[r²SCAN] Ca3Cu2O5 (Immm), +1% biaxial strain in the (010) plane: volume = 12.4 Å³ per atom
[r²SCAN] La2Cu2Zn (Immm): volume = 21.8 Å³ per atom
[MACE-MPA-0 (machine-learned potential)] Nb3TiSi2Sn2 (P-3m1), P-3m1-type order, 5% pairs of dissimilar atoms: volume = 18.9 Å³ per atom
[PBEsol] Na2InGaTe4 (Pmm2): volume = 35.6 Å³ per atom
[HSE06+D3(BJ)] NbSnS4 (P2/m): volume = 20.4 Å³ per atom
[PBEsol] Ca2ZnO3 (P-3m1): volume = 12.2 Å³ per atom
[HSE06] Na2LiBi3ZrS8 (C2/m): volume = 24.1 Å³ per atom
[r²SCAN] Zr2TaVGe2 (Immm): volume = 17.7 Å³ per atom
[PBEsol] In4B2P3As3 (P3m1): volume = 21.8 Å³ per atom
[r²SCAN] Hg4ZnSeTe4 (R3m): volume = 32.9 Å³ per atom
[PET-OMAD-S (machine-learned potential)] PbGe2Si5 (Pmm2): volume = 22.7 Å³ per atom
[PBEsol] Ba3W2O9 (R-3m): volume = 13.9 Å³ per atom [experimental value: Ba3W2O9 (R-3c): volume 14.77 Å³/atom (diffraction)]
[PET-MAD-S 1.6 (machine-learned potential)] AlNbCN (P-6m2): volume = 9.9 Å³ per atom
[MACE-MPA-0 (machine-learned potential)] Ru3CuAl4 (P2/m): volume = 13.7 Å³ per atom
[r2SCAN+D3(BJ)] C6N6O3 (P21/c), at 6 GPa: volume = 10.3 Å³ per atom [experimental value: C6N6O3 (P21/c) at ambient pressure: volume 13.90 Å³/atom (293 K, diffraction)]
[PBEsol] CoNiPt2 (P-6m2): volume = 13.1 Å³ per atom